DFT results

## Ba2YCu4O8 in Cmmm
DFT (PBE) results
volume: 14 Å³/atom
experiment: volume 13.42 Å³/atom (11 K, diffraction)

## ordered Mg0.5Zn0.5Se in P3m1, +1.5% uniaxial strain parallel to [0001]
DFT (PBEsol) results
volume: 24 Å³/atom

## O6Sn2TiZr in P4mm
MACE-MPA-0 (machine-learned potential) results
remark: doubtful: it relaxed to a cell whose proportions differ from the given one's by over 8%
volume: 15 Å³/atom

## O4SnZr in Cmmm
MACE-MPA-0 (machine-learned potential) results
volume: 13 Å³/atom

## CrLi2O4V in C2/m, +1.5% uniaxial strain parallel to [001]
PET-OMat-S (machine-learned potential) results
volume: 9 Å³/atom

## Cs2O6SSeZn in R-3m
DFT (PBEsol) results
volume: 17 Å³/atom

## Ge2PbSn in P-4m2, -1% uniaxial strain parallel to [001]
DFT (PBEsol) results
volume: 30 Å³/atom

## CuGaSeTe in Cc
DFT (PBE) results
volume: 25 Å³/atom

## Ba2F12Ni2V in P-1
PBE+U results
volume: 14 Å³/atom

## PdPtS2 in Pmm2
PET-OMat-S (machine-learned potential) results
volume: 19 Å³/atom

## cubic BaZrO3 in Pm-3m, -1.2% uniaxial strain along [111]
revPBE results
volume: 15 Å³/atom
experiment: unstrained BaZrO3 (Pm-3m): volume 14.73 Å³/atom (diffraction)

## Hf2ZrTiO8 in P-42m
PW91 results
volume: 11 Å³/atom

## BaBrCu2P in I4mm, +3% (001) biaxial strain
DFT (PBE) results
volume: 26 Å³/atom

## AsGaIn2Sb2 in P3m1
PBE+D3(BJ) results
volume: 31 Å³/atom

## hexagonal InNi2 in P63/mmc
DFT (PBE) results
volume: 14 Å³/atom
experiment: volume 12.97 Å³/atom (diffraction)

## BNaS2 in R3m
vdW-DF results
volume: 19 Å³/atom
experiment: BNaS2 (R-3c): volume 20.65 Å³/atom (diffraction)

## PTiV in Pnma
DFT (PBE) results
volume: 14 Å³/atom

## CoNiGeSi in P21
PET-OMat-S (machine-learned potential) results
volume: 12 Å³/atom

## NaO2STa in P4/mmm
r2SCAN meta-GGA results
volume: 15 Å³/atom

## PtS2 in P-3m1
GFN1-xTB (tight binding) results
volume: 16 Å³/atom
experiment: volume 18.26 Å³/atom (diffraction)

## Se2Ta in P63/mmc, P = 1 GPa
PBE+D3(BJ) results
volume: 21 Å³/atom
experiment: Se2Ta (P63/mmc) at ambient pressure: volume 21.58 Å³/atom (diffraction)

## ordered Ba0.5Sr0.5F2 in R-3m
DFT (PBEsol) results
volume: 18 Å³/atom

## IrLi2O6W in R-3
DFT (PBE) results
volume: 10 Å³/atom

## CaCu5-type Cu5Y
DFT (PBEsol) results
volume: 14 Å³/atom
experiment: volume 14.76 Å³/atom (diffraction)

## RbLuAsI in R3m, at 4 GPa
SevenNet-0 (machine-learned potential) results
volume: 31 Å³/atom

## As5SbSe2Te7 in P3m1
DFT-LDA results
volume: 27 Å³/atom

## La2MgO6Ti in P4/mmm
DFT (PBEsol) results
volume: 12 Å³/atom
experiment: La2MgO6Ti (P21/c): volume 12.10 Å³/atom (diffraction)

## ordered Cd0.2Zn0.8S in I-4m2
Stillinger-Weber (force field) results
volume: 21 Å³/atom

## HfZrO4 in I-4m2
DFT-LDA results
volume: 14 Å³/atom

## Hf4S2Se3Te3 in P3m1, +2% uniaxial strain along [1-100]
PBE+D3(BJ) results
volume: 26 Å³/atom

## 3C-CGe, +3.6% uniaxial strain parallel to [111]
GFN1-xTB (tight binding) results
volume: 13 Å³/atom

## GaNO4 in P3121
MACE-MPA-0 (machine-learned potential) results
volume: 11 Å³/atom